Computed values

Task: estimate the r²SCAN result for AgBe2AlS4 (R3m).
Answer: calculated least direct gap 3.16 eV

Q: What does HSE06 give for Sb2Se2S (R-3m)?
A: The calculated least direct gap is 0.31 eV.
Measurements on Sb2Se2S (alloy, Pnma) find a band gap of 1.25 eV (nanostructure, optical absorption).

Task: estimate the HSE06 result for RbHgBr (P4/nmm).
Answer: calculated least direct gap 4.30 eV and density 3.60 g/cm³

Q: What does HSE06 give for AgMgF3 (R-3)?
A: The calculated least direct gap is 3.99 eV.